Crystal & Space group & Case & Method & Remark & Result & experiment \\
\hline
monoclinic HfPtS$_2$Te$_2$ & Pm, #6 & two-dimensional (2D) nanosheet, 2 layers thick & r2SCAN+rVV10 & - & computed E$_{gap}$ 0.0 eV & - \\
monoclinic BaSrSbVO$_6$ & Pm, #6 & - & r2SCAN & doubtful: it includes the strain energy of another functional's geometry & ΔE$_{mix}$ vs. Pm Ba$_2$SbVO$_6$ and Pm Sr$_2$SbVO$_6$ 8.011 meV atom⁻¹ & - \\
Mn$_2$Fe$_3$ & - & slab cut parallel to the (100) plane, thickness ≈ 10 Å, indexed as {211} in the underlying cubic cell, Cr substituted for the outermost Mn & PBE & doubtful & WF 4.2 eV & - \\
orthorhombic In$_2$PBr & Pmn2$_1$, #31 & - & PBE+D3(BJ) & - & a-axis lattice constant 3.855 Å; b-axis length 11.22 Å; c-axis length 5.472 Å & - \\
hexagonal RbBa$_2$PCl$_2$ & P-6m2, #187 & - & PET-OMAD-S (machine-learned potential) & - & average volume per atom 34 Å³/atom & - \\
trigonal HfPt$_3$Se$_4$Te$_4$ & P3m1, #156 & two-dimensional (2D) nanosheet, 2 layers thick & rev-vdW-DF2 & doubtful & EA 5.4 eV & - \\
scheelite-type HfGeO$_4$ (001) surface & - & thickness t = 10.6 Å & PBE & - & IP 7.5 eV & - \\
orthorhombic SnO & Pmn2$_1$, #31 & two-dimensional (2D) nanosheet, layer count 1 & HSE06+D3(BJ)-ATM & - & computed E$_{gap}$ 3.4 eV & SnO (P4/nmm): optical gap 4.2 eV (nanostructure, 1 layer, electron energy-loss onset) \\
rhombohedral SnZnSe$_2$ & R3m, #160 & Al$_\text{Zn}$, dopant: Al, 25% & PBE+D3(BJ) & - & computed widest band gap in the vicinity of the Fermi level 0.509 eV; computed HOMO-LUMO energy gap ΔE$_{HL}$ 0.000 eV & - \\
monoclinic Ta$_2$PdSe$_6$ & C2/m, #12 & two-dimensional (2D) nanosheet, 2 layers thick & LDA & - & computed E$_{gap}$ 0.0 eV & bulk Ta2PdSe6 (C2/m): band gap 0 eV (a metal, no gap) \\
KTlCl2 & P-3m1 & (10-10) surface, 15.0 Å film & PBE+D4 & - & computed E$_{gap}$ 3.7 eV & - \\
orthorhombic Ti$_2$WGe$_6$ & C222, #21 & - & PBEsol & - & computed E$_{gap}$ 0.0 eV & - \\